PET-OMAD-S (machine-learned potential) predicts that monoclinic Cd1 Ge1 Na2 Se2 Te2 in C2 (remark: without LO-TO splitting) has an ω_max(Γ) of 276 1/cm.
r2SCAN+D3(BJ) predicts that tetragonal Ag2 Cu1 P1 S4 in I-4 (remark: without LO-TO splitting) has an ω_max(Γ) of 490 1/cm.
PBEsol gives rhombohedral Na4 P2 Ra1 in R-3m (remark: without LO-TO splitting) an ω_max(Γ) of 239 1/cm.
PET-OMAD-S (machine-learned potential) gives cubic Cu1 Pt1 Y2 in Fm-3m (remark: without LO-TO splitting) an ω_max(Γ) of 182 1/cm.
PBEsol predicts that V4B2SnGe in P-6m2 (remark: without LO-TO splitting) has an ω_max(Γ) of 680 1/cm.
Experimentally, MgCO3 (R-3c) at ambient pressure has a highest zone-centre phonon of 1446 cm⁻¹ (single crystal, Raman). r2SCAN predicts that calcite-type MgCO3 (at p = 10 GPa) (remark: without LO-TO splitting) has an ω_max(Γ) of 1504 1/cm.
r2SCAN gives LiAgO in F-43m (remark: without LO-TO splitting) an ω_max(Γ) of 249 1/cm.
PBEsol gives LaLuScCd3 in I4/mmm (on the lattice of LaLuScAg3) (remark: without LO-TO splitting) an ω_max(Γ) of 207 1/cm.
HISS gives Sc2GeSe in R-3m (remark: without LO-TO splitting) an ω_max(Γ) of 277 1/cm.
PBEsol gives Sn2Ge3 in C2/m (remark: without LO-TO splitting) an ω_max(Γ) of 261 1/cm.
MACE-MPA-0 (machine-learned potential) predicts that Hf3In2Al in P4/mmm (remark: without LO-TO splitting) has an ω_max(Γ) of 258 1/cm.
HSE06 predicts that triclinic Ag1 Br1 I5 Na2 Y1 in P1 (remark: without LO-TO splitting) has an ω_max(Γ) of 188 1/cm.
PBEsol gives trigonal Ga5 In1 Sb6 in P3m1 (biaxially strained by -3% in the (10-10) plane, cell otherwise fixed) (remark: doubtful: differences from other cells or methods may come from unequal k-meshes, smearings or other settings; without LO-TO splitting) an ω_max(Γ) of 234 1/cm.
r2SCAN predicts that orthorhombic Al1 Ba1 Ga1 Po4 in I222 (remark: without LO-TO splitting) has an ω_max(Γ) of 289 1/cm.
PET-OMAD-S+D3(BJ) (machine-learned potential) gives triclinic As1 Ga4 In2 N1 P4 in P1 (remark: without LO-TO splitting) an ω_max(Γ) of 546 1/cm.
MACE-MPA-0 (machine-learned potential) predicts that tetragonal In1 Li1 Mg2 S4 in I-42m (remark: without LO-TO splitting) has an ω_max(Γ) of 349 1/cm.
B3LYP gives wolframite-type GaTaO4 in P2/c (biaxially strained by +2.4% in the (001) plane) (remark: without LO-TO splitting) an ω_max(Γ) of 805 1/cm.
PET-MAD-S 1.6 (machine-learned potential) gives Mg2LaAgF8 in I4/mmm (remark: without LO-TO splitting) an ω_max(Γ) of 468 1/cm.
PBEsol gives tetragonal Au2 Nb3 in I4/mmm (biaxially strained by +2.4% in the (001) plane) (remark: without LO-TO splitting) an ω_max(Γ) of 245 1/cm.
PET-OMat-S (machine-learned potential) gives ZnCd2HgS4 in P-42m (remark: without LO-TO splitting) an ω_max(Γ) of 280 1/cm.
PBEsol gives triclinic Br1 Cl3 Cs1 O1 P1 in P1 (remark: without LO-TO splitting) an ω_max(Γ) of 1183 1/cm.
PBEsol predicts that Lu3InS in Pm-3m (remark: without LO-TO splitting) has an ω_max(Γ) of 431 1/cm.
r2SCAN+D3(BJ)-ATM gives tetragonal Lu1 O8 V2 Y1 in I-4m2 (remark: without LO-TO splitting) an ω_max(Γ) of 926 1/cm.
PBEsol predicts that tetragonal La1 Lu1 Nb2 O8 in I-4 (remark: without LO-TO splitting) has an ω_max(Γ) of 788 1/cm.